DFT results

According to DFT (LDA), InAl₃Sb₃N in R3m has a ΔHf of -0.15 eV/atom. At the vdW-DF2 level, the (11-20) surface of Zn₂STe in P3m1 (8.1 Å film) shows an ionization energy of 5.59 eV. At the DFT (LDA) level, Mo₂SSe₃ in P2/m (remark: doubtful: it includes the strain energy of another functional's geometry) shows a ΔHf of -0.82 eV/atom. At the PBE0@PBE level, the (010) surface of TaAlO₄ in Pbcn (11.4 Å film) shows an ionization energy of 8.66 eV. According to HSE03, a 2D form of Sb₂Se₂Te in R-3m (2 layers) has an EA of 4.64 eV. At the DFT (PBE) level, Ge substituting for Al in ScAlCl6 in R-3 (1 in 4) shows an energy of substitution of 3.28 eV. According to rev-vdW-DF2, Ge₂SSe in P2₁/m has an average electron effective mass of 0.26 m0. At the DFT (PBE) level, the (11-20) surface of trigonal NbLiO₃ (10.4 Å film) shows an ionization energy of 6.66 eV. According to DFT (PBE), the (110) surface of WTa in Pm-3m (11.5 Å film) has a vacuum work function of 4.75 eV. At the DFT (PBE) level, Sc2AlN3 in I4/mmm shows a bulk modulus B of 203 GPa. According to DFT (PBEsol), the (001) surface of TiGe₂O₆ in C2 (17.3 Å film) has an ionization energy of 8.22 eV. According to DFT (PBE), the (001) surface of CrB-type SrSi in Cmcm (4.1 Å film) has an average nearest-neighbor distance of 2.770 Å, a slab thickness d between the centres of the outermost atoms of 2.300 Å and a separation of the closest pair of atoms of 2.328 Å. According to DFT (PBEsol), BaS₃ in P-42₁m has a maximum phonon frequency at Γ (simulation cell) of 456.2 1/cm. According to rev-vdW-DF2, the point defect S_{Br} in Ga₂AsBr in R3m (under -0.5% of biaxial strain in the (0001) plane (on the ordered crystal's own axes), 14.3% S) has an a of 4.024 Å, a lattice parameter c of 23.44 Å, a ⟨dNN⟩ (dopant site, 3-fold coordination) of 2.413 Å and a change in cell volume per atom of -2.418 %. According to DFT (PBE), the (010) surface of ZrGe in Pnma (3.9 Å film) has a surface formation energy of 1.52 J m⁻². At the DFT (LDA) level, the (10-10) surface of PdTe₂ in P-3m1 (17.5 Å film) shows a vacuum work function of 5.05 eV. According to hybrid DFT (HSE06), the neutral point defect V_{Te} in WSTe in P-6m2 (24-atom cell) has a calculated energy of the lowest unoccupied state relative to the highest occupied state of 0.036 eV. According to r2SCAN+D3(BJ), the point defect N_{O} in AlOCl in Pmmn (1 in 8) has an energy of substitution of 5.55 eV. At the DFT (LDA) level, the (110) surface of ZnSe (6.1 Å film) shows an ionization energy of 5.95 eV. In the lab, the (110) surface of ZnSe (F-43m) shows an ionisation energy of 6.82 eV ((110) face). At the DFT (PBE) level, monoclinic NbAlO₄ shows a calculated electronic band gap of 3.58 eV. At the MACE-MPA-0 (machine-learned potential) level, GaIn₅Sb₂As₄ in Pm shows a ΔHf of -0.20 eV/atom. According to PBE0, BiNbLi₂O₆ in R3 has a calculated electronic band gap of 3.46 eV. According to DFT (PBE), the (0001) surface of HfC in P6₃/mmc (7.0 Å film) has an ionization energy of 3.99 eV. At the DFT (PBE) level, the (110) surface of schiavinatoite (BNbO₄) (6.6 Å film) (remark: doubtful: it includes the strain energy of another functional's geometry) shows a surface formation energy of 1.18 J m⁻².